CaAt2 [P-3m1], +3% biaxial strain in the (0001) plane
functional: HSE06+D3
calculated bandgap: 3.66 eV

Hf3ZrNi4Ga2Sb2 [C2], uniaxial [001] strain of +2.4%
functional: PBEsol
calculated bandgap: 0.41 eV

Cu4NiSn [C2]
functional: r2SCAN
calculated bandgap: 0.00 eV

LiAgNaTaTe4 [P222]
functional: HSE06
calculated bandgap: 2.12 eV

Ba2SnIn [Cm]
functional: HLE17
calculated bandgap: 0.00 eV

scheelite-type CaMoO4, +1.6% (100) biaxial strain, out-of-plane dimension fixed
functional: HSEsol
calculated bandgap: 5.00 eV
experiment: unstrained CaMoO4 (I41/a): band gap 4.76 eV (single crystal, optical absorption edge)

Co2Pt [C2/m], ferromagnetically ordered
functional: r2SCAN
calculated bandgap: 0.00 eV

Ni2SSe2 [R-3m], at 1.5 GPa
functional: PBEsol+DMFT
calculated bandgap: 0.00 eV

Sn2HgSeTe2 [Imm2]
functional: PBEsol
calculated bandgap: 0.00 eV

β-BeO, +1% (001) biaxial strain, out-of-plane dimension fixed
functional: GW (G₀W₀@PBEsol)
calculated bandgap: 9.76 eV
experiment: unstrained BeO (P63mc): band gap 10.4 eV

Ta2N [P-31m], uniaxial [1-100] strain of -2.4%
functional: HSE12
calculated bandgap: 0.00 eV
experiment: unstrained Ta2N (phase not stated): band gap 0 eV (metallic, no gap)

AgZnSeH [R-3m], fixed NaZnSeH cell
functional: PBEsol
calculated bandgap: 1.04 eV

NiMn2TiO6 [R3]
functional: LDA
remark: doubtful: the gap is so narrow that the bands may be crossed or inverted
calculated bandgap: 0.10 eV

Mg3Sb2O8 [Cmce]
functional: r2SCAN
calculated bandgap: 2.27 eV

TiSeS4 [P2/m]
functional: DD-RSH-CAM
calculated bandgap: 0.96 eV

CoAl4Cu3 [P3m1]
functional: PBEsol
calculated bandgap: 0.00 eV

C5H4N2O2 [P21/m], at 4 GPa
functional: HSE06+D3(BJ)
calculated bandgap: 4.19 eV

Ag2SiSeTe2 [Cmc21]
functional: TPSS
calculated bandgap: 0.44 eV

Pt2PdFe9 [P4/mmm]
functional: PBEsol
calculated bandgap: 0.00 eV

Sc2PdSi2 [C2/m]
functional: HSE06
calculated bandgap: 0.00 eV

TaWSSe3 [P-3m1], at 2 GPa
functional: SCAN+rVV10
calculated bandgap: 0.00 eV

Ti2NbMoSe8 [Cm]
functional: PBEsol+DMFT
calculated bandgap: 0.00 eV

K2SnSeTe [P21/m]
functional: r2SCAN
calculated bandgap: 1.07 eV

Ir7Ga3 [C2/m]
functional: LDA
calculated bandgap: 0.00 eV

CaTlInPbBr6 [R3]
functional: HSE06
calculated bandgap: 3.91 eV

W [Im-3m], -1.5% uniaxial strain along [110], other dimensions held
functional: r2SCAN
calculated bandgap: 0.00 eV
experiment: unstrained W (Im-3m): band gap 0 eV (a metal, no gap)

NbS2H [R3m]
functional: HSE06+D3(BJ)
calculated bandgap: 2.21 eV

Hf2OsIn [P4/mmm], fixed Hf2FeIn cell
functional: HSE12
calculated bandgap: 0.00 eV

orthorhombic PdSn, uniaxial strain ∥ [100]: +1.5%, transverse dimensions constant
functional: r2SCAN
calculated bandgap: 0.00 eV
experiment: unstrained PdSn (B31, Pnma): band gap 0 eV (a metal, no gap)

Ba2Al2O5 [P4/mmm]
functional: vdW-DF2
calculated bandgap: 1.16 eV

ZnInPTe [R3m]
functional: HSE06
calculated bandgap: 1.29 eV

anti-ThCr2Si2-type Gd2BiO2
functional: TM
calculated bandgap: 0.00 eV